Simulation summary

According to HSE, orthorhombic MgPb2SbP (space group Cmc2_1) has a cell volume per atom of 28.4 A^3/atom.
According to LDA, Ba2SrScTi2O9 (space group P-3m1) has a cell volume per atom of 12.5 A^3/atom.
According to SevenNet-l3i5+D3(BJ) (machine-learned potential), triclinic PdZrHfS6 (space group P1) has a cell volume per atom of 20.2 A^3/atom.
In the lab, CuCl (F-43m) shows a volume of 19.90 Å³/atom (diffraction). According to r²SCAN, zinc-blende CuCl (space group F-43m) has a cell volume per atom of 19.2 A^3/atom.
At the GGA-PBEsol level, tetragonal GaCo2Sc3 (space group P4/mmm) (AFM, alternating (110) planes) shows a cell volume per atom of 15.8 A^3/atom.
At the r²SCAN level, tetragonal ZnCr (space group P4/nmm) (90° magnetic spiral) shows a cell volume per atom of 12.7 A^3/atom.
At the optPBE-vdW level, tetragonal Zn2Ru4VNb (space group P4/mmm) (+1% [110] uniaxial strain) shows a cell volume per atom of 14.4 A^3/atom.
At the PET-MAD-S 1.6 (machine-learned potential) level, monoclinic Fe2Nb2Sc2SiGe3 (space group Cm) (biaxially strained by -0.75% in the (100) plane) shows a cell volume per atom of 15.7 A^3/atom.
According to GGA-PBEsol, cubic Co5Ti (space group F-43m) (biaxially strained by +2.25% in the (001) plane) (remark: doubtful) has a cell volume per atom of 11.6 A^3/atom.
Measurements on Sb4Te3 (R-3m) find a volume of 31.50 Å³/atom (293 K, diffraction). According to r²SCAN+D3(BJ), rhombohedral Sb4Te3 (space group R-3m) has a cell volume per atom of 32.1 A^3/atom.
At the GGA-PBEsol level, orthorhombic Co3RuSi8 (space group Cmmm) (P = 8 GPa) shows a cell volume per atom of 12.6 A^3/atom.
At the GGA-PBEsol level, tetragonal Mo3Nb5 (space group P4/mmm) shows a cell volume per atom of 16.6 A^3/atom.
When SiO2 (P3221) is measured, the volume is 12.54 Å³/atom (diffraction). At the LDA level, fluorite-type SiO2 shows a cell volume per atom of 7.7 A^3/atom.
According to BEEF-vdW, trigonal Sn3TaSSe7 (space group P3m1) (biaxially strained by +1% in the (0001) plane) has a cell volume per atom of 28.1 A^3/atom.
According to HSE, tetragonal Ag2Pd5Mg (space group I4/mmm) has a cell volume per atom of 15.7 A^3/atom.
According to r²SCAN+SOC, tetragonal Al4Nb2Lu (space group I4/mmm) has a cell volume per atom of 18.1 A^3/atom.
According to HSE, Sc2Rh4ZnSn (space group R-3m) has a cell volume per atom of 15.5 A^3/atom.
According to SevenNet-l3i5 (machine-learned potential), Fe3GaCd2 (space group P4/mmm) has a cell volume per atom of 14.6 A^3/atom.
According to r²SCAN, cubic SnCuPd2 (space group Fm-3m) (P = 4 GPa) has a cell volume per atom of 15.0 A^3/atom.
According to HSE06+D3(BJ), monoclinic AsOF (space group P2_1) (P21 starting geometry) has a cell volume per atom of 16.6 A^3/atom.
At the PET-OMAD-S (machine-learned potential) level, Hg5SSeTe3 (space group R3m) (+0.8% biaxial strain in the (0001) plane) shows a cell volume per atom of 31.8 A^3/atom.
According to r²SCAN+D3(BJ), YZnPTe (space group R-3m) has a cell volume per atom of 25.0 A^3/atom.
At the r²SCAN+D3(BJ) level, monoclinic TaZr2S5Te (space group Cm) shows a cell volume per atom of 23.2 A^3/atom.
At the r²SCAN+rVV10 level, trigonal As2SbTe3 (space group P-3m1) shows a cell volume per atom of 28.7 A^3/atom.
At the OFR2 level, tetragonal SnCs2ClBr5 (space group I4mm) shows a cell volume per atom of 34.0 A^3/atom.
At the r²SCAN level, LuAl2 (space group P6/mmm) shows a cell volume per atom of 19.5 A^3/atom.
At the PET-OMat-S (machine-learned potential) level, tetragonal Pb4SnS3Se2 (space group I4/mmm) shows a cell volume per atom of 27.9 A^3/atom.
According to BLYP, tetragonal Al5Pt4Ir (space group P4/mmm) has a cell volume per atom of 15.3 A^3/atom.
When BaAg2Ge2 (I4/mmm) is measured, the volume is 22.42 Å³/atom (diffraction). According to r²SCAN, BaAg2Ge2 (space group I4/mmm) has a cell volume per atom of 23.0 A^3/atom.
According to MACE-MPA-0+D3(BJ) (machine-learned potential), monoclinic HfMg2O4 (space group C2/m) has a cell volume per atom of 12.9 A^3/atom.
According to GGA-PBEsol, SrPtGa2Ge (space group I4mm) (at 10 GPa) has a cell volume per atom of 18.3 A^3/atom.
At the PET-OMat-S (machine-learned potential) level, Na2IrF6 (space group P-31m) shows a cell volume per atom of 14.0 A^3/atom.